[r²SCAN+rVV10] rock-salt LaSb [Fm-3m]: calculated bandgap = 0.00 eV [observed: band gap = 0 eV (NaCl type, a metal, no gap)]
[RPBE] Tl3AsSe3 [R3m, rhombohedral] (remark: it relaxed far from the starting structure): effective isotropic shear modulus μ = 0.823 GPa, Young's modulus of a randomly oriented polycrystal = 2.16 GPa, Poisson coefficient ν in the isotropic approximation = 0.312, C11 = 5.2 GPa, C12 = 1.6 GPa, C13 = 1.2 GPa [observed: C11 = 33.9 GPa (acoustic velocity)]
[MS2] zinc blende BeS [F-43m, cubic]: ΔH_f = -1.23 eV/atom [observed: formation enthalpy = -56.1 kcal/mol (298 K)]
[r²SCANh] Eu3Sb4S9 [Pnma]: unit-cell edge length a = 16.497 Å, b-axis lattice constant = 3.965 Å, lattice parameter c = 24.231 Å [observed: a = 16.495, b = 4.031, c = 23.843 Å (diffraction, on the paper's own axes)]
[LAK] GaBa2Se4 [P2_1/c, monoclinic]: volume = 32.4 Å3/atom
[optB86b-vdW] η-Ni2Ti4O: C33 = 270 GPa, C44 = 67.8 GPa, C66 = 67.8 GPa
[PBE+D3] CuSr2O2Cl2 [I4/mmm, tetragonal]: volume = 17.5 Å3/atom [observed: volume = 17.63 Å³/atom (diffraction)]
[HSEsol] jadarite (LiNaHSiB3O8): effective isotropic shear modulus μ = 38.0 GPa, Young's modulus of a randomly oriented polycrystal = 93.3 GPa, Poisson coefficient ν in the isotropic approximation = 0.227, C11 = 121 GPa, C12 = 26.6 GPa, C13 = 9.8 GPa
[r²SCAN+rVV10] SnVFe2 [Fm-3m, cubic]: site-resolved spin magnetic moment of Fe = 2.16 μ_B, site-resolved spin magnetic moment of V = 0.00 μ_B
[optB88-vdW] SrMgF4 [P21]: ΔH_f = -3.98 eV/atom
[AM05] L12 Rh3Zr [Pm-3m, cubic]: longitudinal velocity of sound = 6.04 km/s, transverse sound velocity = 3.37 km/s, T_Debye = 452 K [observed: Debye temperature = 436 K (calorimetric)]
[r²SCAN] Sn2Na3ClF6 [R-3c, rhombohedral]: ΔH_f = -2.57 eV/atom